SiGe (space group Imm2), -1% biaxial strain in the (001) plane | PBE (remark: without LO-TO splitting) | top optical phonon 475 cm⁻¹ [experiment: Si0.5Ge0.5 (diamond-type random alloy, Fd-3m): highest zone-centre phonon 490 cm⁻¹ (film, 300 K, Raman scattering)]
IrNi3Si4 (space group Pm) | PET-OMat-S (machine-learned potential) (remark: without LO-TO splitting) | top optical phonon 422 cm⁻¹
LaOCl (space group P4/nmm) | LDA (remark: without LO-TO splitting) | top optical phonon 472 cm⁻¹
rhombohedral GeSi3 (space group #160), +2% biaxial strain in the (0001) plane, other dimensions held | Tersoff (force field) (remark: without LO-TO splitting) | top optical phonon 492 cm⁻¹ [experiment: Si0.75Ge0.25 (diamond-type random alloy, Fd-3m): highest zone-centre phonon 502 cm⁻¹ (film, 300 K, Raman scattering)]
cubic In4SSe3 (space group #221) | r²SCAN (remark: without LO-TO splitting) | top optical phonon 152 cm⁻¹
orthorhombic AsBIn2P2 (space group #44) | LDA (remark: without LO-TO splitting) | top optical phonon 708 cm⁻¹
tetragonal CaO6SnTi2 (space group #123), on the lattice of PbTi2SnO6 | MACE-MPA-0+D3(BJ) (machine-learned potential) (remark: without LO-TO splitting) | top optical phonon 754 cm⁻¹
trigonal BiCaMg2P (space group #156), +1.2% biaxial strain in the (11-20) plane | MACE-MPA-0+D3(BJ) (machine-learned potential) (remark: without LO-TO splitting) | top optical phonon 297 cm⁻¹